formula & space group & measured & theory & result \\
\hline
FeB-type titanium monosilicide & - & - & SCAN & volume 14.7 Å³/atom \\
rock-salt ytterbium telluride & - & bulk modulus = 46 GPa & optB86b-vdW & bulk modulus 44 GPa \\
CePt & Cmcm, no. 63 & a = 3.884, b = 10.845, c = 4.516 Å (diffraction, on the paper's own axes) & hybrid DFT (HSE06) & lattice constant a 3.929 Å; lattice constant b 10.949 Å; lattice constant c 4.571 Å \\
cubic SrF2 & Fm-3m & a = 5.8 Å (cubic, 300 K) & vdW-DF2 & lattice constant a 5.911 Å \\
calcium hexaboride (CaB6) & Pm-3m, no. 221 & a = 4.15 Å (CaB6 type (D21)) & r2SCAN0 & lattice constant a 4.129 Å \\
calcium magnesium metasilicate diopside & - & volume = 10.93 Å³/atom (10 K, diffraction) & optB88-vdW & volume 11.1 Å³/atom \\
indium(III) bromide (InBr3) & C2/m, no. 12 & - & r2SCANh & calculated least direct gap 4.00 eV \\
rock-salt ytterbium monoselenide & - & - & r2SCAN+D3 & elastic constant C33 160 GPa; elastic constant C44 33.0 GPa; elastic constant C66 33.0 GPa \\
dolomite CaMg(CO3)2 & R-3 & volume = 10.71 Å³/atom (diffraction) & RPBE & volume 11.6 Å³/atom \\
antimony(V) oxide (Sb2O5) & C2/c, no. 15 & - & B3LYP & calculated least direct gap 2.40 eV \\
Cu4O3 & I41/amd & - & r2SCAN+U & formation energy -0.71 eV/atom \\
hexagonal MnPtGa & P63/mmc & a = 4.328, c = 5.576 Å (diffraction) & revPBE & lattice constant a 4.374 Å; lattice constant c 5.600 Å \\
Pb2MnO4 & P-421c & a = 12.773, c = 5.142 Å (diffraction) & vdW-DF-cx & lattice constant a 12.746 Å; lattice constant c 5.130 Å \\
CsSbS2 & P21/c, no. 14 & volume = 32.64 Å³/atom (diffraction) & DFT-PBE & volume 34.8 Å³/atom \\
L10 PtHg & - & volume = 16.88 Å³/atom (diffraction) & PBE+D3 & volume 17.4 Å³/atom \\
LiAl(PO4)(OH) & P-1 & - & DFT (r2SCAN) & electronic permittivity 2.64 \\